LAK gives an atomically thin sheet of iron(III) chloride a theoretical widest gap near the Fermi level of 1.766 eV and a theoretical gap between filled and empty levels of 1.766 eV. r²SCAN gives the neutral point defect Ge_i in tetragonal dicalcium germanide (I4/mmm, No. 139) (+1.5% biaxial strain in the (001) plane, 24-atom supercell) (remark: doubtful: the moment doesn't fit the electron count, so bands are partly filled on this k-mesh) a theoretical widest gap near the Fermi level of 0.238 eV and a theoretical gap between filled and empty levels of 0.000 eV. HSE06@PBE gives the neutral point defect Va_S in trigonal Al4TeSe2S (P3m1, No. 156) (32-atom simulation cell) a theoretical widest gap near the Fermi level of 0.914 eV and a theoretical gap between filled and empty levels of 0.914 eV. revPBE+D3(BJ) predicts that Ag3BO3 (R-3c) has a theoretical widest gap near the Fermi level of 0.937 eV and a theoretical gap between filled and empty levels of 0.937 eV. HSEsol predicts that the point defect N_O (next to 2 Cd and 4 Mg) in tetragonal Mg2CdZnO4 (P4/mmm, No. 123) (1/16 substitution) (remark: doubtful) has a theoretical widest gap near the Fermi level of 0.745 eV. r²SCAN gives a neutral Li interstitial in tetragonal ZrOS (P4/nmm) (24-atom cell) a theoretical widest gap near the Fermi level of 1.442 eV and a theoretical gap between filled and empty levels of 0.000 eV. r²SCAN gives the point defect Ca_Sc (site 2 of 3) in trigonal ScYN2 (P3m1, No. 156) (1/9 substitution) a theoretical widest gap near the Fermi level of 0.633 eV and a theoretical gap between filled and empty levels of 0.000 eV. GGA-PBE gives tetragonal barium calcium tungstate (I4/m, No. 87) a theoretical widest gap near the Fermi level of 2.907 eV and a theoretical gap between filled and empty levels of 2.907 eV. In the lab, it shows a band gap of 3.6 eV (powder, diffuse reflectance). r²SCAN predicts that monoclinic CdMg2ZnTe4 (Cm, No. 8) has a theoretical widest gap near the Fermi level of 1.933 eV and a theoretical gap between filled and empty levels of 1.933 eV. r²SCAN gives the neutral point defect Va_Al (site 3 of 3) in monoclinic GaAlN2 (Cm, No. 8) (24-atom simulation cell) a theoretical widest gap near the Fermi level of 1.421 eV and a theoretical gap between filled and empty levels of 0.230 eV. HSE03 gives the neutral point defect Si_Sn in trigonal SnSi4C5 (P3m1, No. 156) (40-atom simulation cell) a theoretical widest gap near the Fermi level of 1.590 eV and a theoretical gap between filled and empty levels of 1.590 eV. HSE03 gives the neutral point defect Va_O in wurtzite magnesia (P63mc, No. 186) (48-atom simulation cell) a theoretical widest gap near the Fermi level of 2.877 eV and a theoretical gap between filled and empty levels of 2.877 eV. In the lab, undoped MgO (rock-salt, Fm-3m) shows a band gap of 7.8 eV (approximate). PBE0 gives the point defect I_Se in orthorhombic W2S3Se (Pmn21, No. 31) (1/4 substitution) a theoretical widest gap near the Fermi level of 0.814 eV, a theoretical gap between filled and empty levels of 0.000 eV and a largest spin moment on one atom of 0.260 μB. rSCAN gives CuAu-type InGaAs2 a theoretical widest gap near the Fermi level of 0.472 eV and a theoretical gap between filled and empty levels of 0.472 eV. In experiments on Ga0.5In0.5As (alloy, F-43m), the band gap is 0.75 eV. HSE gives tetragonal lead titanium oxide a theoretical widest gap near the Fermi level of 2.908 eV and a theoretical gap between filled and empty levels of 2.908 eV. GGA-PBE predicts that the neutral point defect Va_Al (next to 3 As and 1 Sb) in orthorhombic Al4As3Sb (Amm2, No. 38) (32-atom simulation cell) has a theoretical widest gap near the Fermi level of 0.612 eV and a theoretical gap between filled and empty levels of 0.000 eV. GGA-PBE predicts that monoclinic Zn3S2Se (Cm, No. 8) has a theoretical widest gap near the Fermi level of 1.621 eV and a theoretical gap between filled and empty levels of 1.621 eV. PBE0 gives Pb substituting for Cr in CdCr2Se4 (I41/amd) (1 in 8) (remark: doubtful) a theoretical widest gap near the Fermi level of 0.757 eV and a theoretical gap between filled and empty levels of 0.757 eV. As measured, undoped CdCr2Se4 (spinel) has a band gap of 1.3 eV (direct). GGA-PBE gives the point defect Sc_Zr in monoclinic HZO (P21, No. 4) (1/4 substitution) (remark: doubtful: the moment doesn't fit the electron count, so bands are partly filled on this k-mesh) a theoretical widest gap near the Fermi level of 3.763 eV and a theoretical gap between filled and empty levels of 0.000 eV. r²SCAN predicts that the point defect Zn_Ga in orthorhombic GaAlAsSb (Pmm2, No. 25) (1/8 substitution) has a theoretical widest gap near the Fermi level of 0.501 eV and a theoretical gap between filled and empty levels of 0.000 eV. HSE06@PBE gives the neutral point defect Va_S in molybdenite (molybdenum(IV) sulfide) (P63/mmc, No. 194) (+1.5% biaxial strain in the (0001) plane, 24-atom supercell) a theoretical widest gap near the Fermi level of 0.625 eV and a theoretical gap between filled and empty levels of 0.625 eV. HSE06@PBE gives fluorite-type strontium chloride a theoretical widest gap near the Fermi level of 6.545 eV and a theoretical gap between filled and empty levels of 6.545 eV. Experiment gives it a band gap of 7.5 eV (Cl K and L2). r²SCAN gives a neutral Ga vacancy (next to 2 As and 2 P) in Ga2Al3P3As2 (Cm) (30-atom cell) (remark: doubtful: the moment doesn't fit the electron count, so bands are partly filled on this k-mesh) a theoretical widest gap near the Fermi level of 1.112 eV and a theoretical gap between filled and empty levels of 0.000 eV. GGA-PBEsol predicts that In substituting for Ga (site 2 of 2) in Ga3AlAs4 (Pmm2) (1 in 12) has a theoretical widest gap near the Fermi level of 0.639 eV and a theoretical gap between filled and empty levels of 0.639 eV. Experimentally, Ga0.75Al0.25As (alloy, F-43m) has a band gap of 1.81 eV (film, 300 K, direct, reflectivity).